DFT results

Mg₄MnO₅ (P2/c, #13)
functional: r2SCAN+U
mean atomic volume: 9.6 Å³ per atom

Ni₂WO₆ (P1̄, #2)
functional: r2SCAN+U
calculated electronic band gap: 0.00 eV

BiGaTiS5 (P-1)
functional: r2SCAN+rVV10
magnetization M: 0.00 μB per atom

ScCo₄Be₈ (I4/mmm, #139)
functional: r2SCAN
mean atomic volume: 9.6 Å³ per atom

Li₁₅Mn₄O(PO₄)₃P₄ (1 0 0) (P4̄2m, #111)
functional: r2SCAN
remark: perhaps lowered by a distortion
E_surf: 1.40 J/m²

Ca₃ScAlSb₄ (R3c, #161)
functional: r2SCAN
density: 4.26 g/cm³
E_hull (compound itself excluded from the hull): 58 meV atom⁻¹
cohesive energy: 3.66 eV/atom

Sn₅C (Pmma, #51)
functional: r2SCAN
calculated electronic band gap: 0.00 eV

2H-aluminum monophosphide
functional: QSGW with the vertex
fundamental gap from vertex-corrected quasiparticle self-consistent GW: 3.04 eV
smallest direct gap in vertex-corrected quasiparticle self-consistent GW: 3.58 eV
measured: AlP (F-43m): smallest direct gap = 3.62 eV (experimental value from Madelung's handbook); AlP (cubic, F-43m): band gap = 2.42 eV

Al₃MoO₆ (R3, #146)
functional: r2SCAN+U
ΔEf: -2.96 eV/atom

corundum-type diiridium trioxide, spin polarization neglected
functional: r2SCAN
mean atomic volume: 11.0 Å³ per atom

sodium beryllate (Na₂BeO₂) (P2₁/c, #14), (0 1 1) surface plane
functional: r2SCAN
ionisation energy: 3.73 eV

Cs₃AgI₂ (213̄2) (P3̄m1, #164)
functional: r2SCAN
E_surf: 0.15 J/m²

ScMg₃TiSb₄ (R3m, #160)
functional: r2SCAN+rVV10
remark: the magnetic order is undecided
largest local moment: 1.10 μB
saturation magnetization: 0.06 T
abs(P(EF)): 55 %

BaHf₂O₅ (Fddd, #70)
functional: r2SCAN
mean atomic volume: 14.4 Å³ per atom

CoBr2 (Pnnm)
functional: r2SCAN+rVV10
largest local moment: 2.53 μB
saturation magnetization: 0.00 T
energy gain of the FM state over the most stable alternative spin configuration: -59 meV per magnetic atom
measured: CoBr2 (P-3m1): ordered moment = 2.8 μB (for Co, neutron diffraction)

LiSnAs (R3̄m, #166)
functional: G0W0@HSE06 with spin-orbit coupling
E_inv (G0W0, negative for inverted bands): 0.07 eV
G0W0 class margin: 0.07 eV
persistent inversion energy in the single-shot GW approximation: 0.07 eV

ZnAl2SnO6 (P-3m1)
functional: r2SCAN+rVV10
density: 5.01 g/cm³
E_hull (compound itself excluded from the hull): 273 meV atom⁻¹
cohesive energy: 5.35 eV/atom
DOS at the Fermi level: 0.06 per eV per atom

CaCo₃O₆ (Cmcm, #63), double counting: following, bands: pbesol, kelvin: 600
functional: PBEsol+DMFT at 600 K with no U on the anions
spectral weight on magnetic ions normalised to the total at the poorer edge of the DMFT energy gap, assigned 0 if there is no gap or a broad band sets it: 0.00 %

Al₇O₂F₁₇ (Cc, #9)
functional: r2SCAN
magnetization M: 0.00 μB per atom

V₅O₁₂ (1 0 1) (I4̄, #82), same facet, different termination
functional: r2SCAN
E_surf: 0.44 J/m²

Mn₃In₂Ga₂Al₂Te₁₂ (Pmm2, #25)
functional: r2SCAN+rVV10
largest local moment: 4.32 μB
saturation magnetization: 0.00 T
energy gain of the FM state over the most stable alternative spin configuration: -90 meV per magnetic atom

CrMoF₇ (P2₁, #4)
functional: r2SCAN+U+rVV10
largest local moment: 2.38 μB
saturation magnetization: 0.00 T
energy gain of the FM state over the most stable alternative spin configuration: -6 meV per magnetic atom

Zr₃NbNi₂ (3 1 1) (Fd3̄m, #227), spin polarization neglected
functional: r2SCAN
E_surf: 2.11 J/m²

Sr2CdO2I2 (P21/c)
functional: HSE06
calculated electronic band gap: 4.08 eV